Calculated properties

Compound	Space group	System	observed	Functional	Remark	Result
Au1 Ba6 Bi3 Cu2	No. 71	-	-	PBEsol	-	lowest zone-center optical phonon frequency (negative if imaginary) 27.49 1/cm
Hf2 O1 Ti2	No. 123	uniaxial strain ε = +1% along [110]	-	PBEsol+U	-	density of states within about 0.2 eV of the Fermi energy 0.714 states/eV per atom; strain energy 1.012 meV atom⁻¹; applied uniaxial stress (σ > 0 for tension) 2.142 GPa
SrCuAgSiSSe3	P1	-	-	PBEsol	-	S-wave velocity of the polycrystalline material 1.842 km/s; elastic Debye temperature θD 218.0 K
In1 P1	No. 136	-	In1 P1 (F-43m): bulk modulus 71 GPa (from measured elastic constants)	PBEsol	-	K0 61 GPa
Mg2SeTe	R-3m	at 2 GPa	-	PBEsol	without LO-TO splitting	highest-frequency Γ mode without LO–TO splitting 313 1/cm
Be2Zn2TeSe3	Pm	-2% biaxial strain in the (100) plane	-	r2SCAN	-	lowest zone-center optical phonon frequency (negative if imaginary) 55.04 1/cm; ⟨ε∞⟩ 6.410; n_avg (long-wavelength limit, mean over directions) 2.532
Pb4S3Se	Pmmm	-	-	PET-OMat-S (machine-learned potential)	-	K0 49 GPa
B1 Ga3 P4	No. 38	-	-	PBEsol	-	directionally averaged hole effective mass (harmonic mean) 0.228 m0; isotropic shear modulus μ (Hill approximation) 63.20 GPa; VRH Young's modulus 155.6 GPa; isotropic Poisson ratio (VRH) 0.231; empirical-model Hv 9.543 GPa